First-principles data

A Sn-on-Ge substitution in Ag2MgGeS4 (No. 31) (substituted fraction x = 1/4) was studied in HSE06 hybrid DFT, where its calculated widest gap near the Fermi level equals 2.118 eV and its calculated gap between filled and empty levels equals 2.118 eV. Within HSE06 hybrid DFT, Ru substituting for Ta in Ba2BiTaO6 (R-3) (1 in 4) is found to have a calculated widest gap near the Fermi level of 1.693 eV, a calculated gap between filled and empty levels of 1.693 eV, a net spin moment of the cell of 3 μB and a largest spin moment on one atom of 1.915 μB. Measurements on Ba2BiTaO6 (R-3) find a band gap of 3.2 eV (film, 40 nm, optical absorption). Within DD-r2SCANH, a Ge-on-In substitution (site 2 of 2) in Al3GaIn2P6 (No. 6) (substituted fraction x = 1/4) is found to have a calculated widest gap near the Fermi level of 1.107 eV and a calculated gap between filled and empty levels of 0.000 eV. Within PBEsol+D3(BJ), a 2D slab of BiSb3Se4Te2 is found to have a calculated widest gap near the Fermi level of 0.798 eV and a calculated gap between filled and empty levels of 0.798 eV. OsSi2 (Cmce) was studied in r2SCANh, where its calculated widest gap near the Fermi level equals 1.603 eV and its calculated gap between filled and empty levels equals 1.603 eV. As measured, it has a band gap of 1.4 eV (approximate, from intrinsic conduction, high-temperature resistivity). Within HSE06 hybrid DFT, a neutral La vacancy in CaLaPTe (R3m) (28-atom cell) is found to have a calculated widest gap near the Fermi level of 0.705 eV and a calculated gap between filled and empty levels of 0.094 eV. Within PBE0, ZnCd5MgTe7 (No. 160) is found to have a calculated widest gap near the Fermi level of 2.305 eV and a calculated gap between filled and empty levels of 2.305 eV. A Lu-on-Mg substitution (4-fold site) in hexagonal magnesium boron nitride (substituted fraction x = 1/24) was studied in PBE0, where its calculated widest gap near the Fermi level equals 1.907 eV and its calculated gap between filled and empty levels equals 0.000 eV. A neutral Y vacancy (site 2 of 3) in GaScY6N8 (No. 166) (supercell size: 48 atoms) was studied in vdW-DF2 (remark: doubtful: the moment doesn't fit the electron count, so bands are partly filled on this k-mesh), where its calculated widest gap near the Fermi level equals 0.692 eV and its calculated gap between filled and empty levels equals 0.000 eV. An As-on-Te substitution (next to 3 Ba, 2 Ca and 1 Sr) in CaSrBa2Te4 (No. 10) (As doping level: 4.17%) was studied in MN15 (remark: doubtful), where its calculated widest gap near the Fermi level equals 2.708 eV. Within DFT-LDA, Zr2N2O (No. 139) is found to have a calculated widest gap near the Fermi level of 1.476 eV and a calculated gap between filled and empty levels of 1.476 eV. Within DFT (PBEsol), neutral antisite Cr on the Sr sublattice in CrSrF4 (No. 140) (supercell size: 24 atoms) (remark: doubtful) is found to have a calculated widest gap near the Fermi level of 0.849 eV.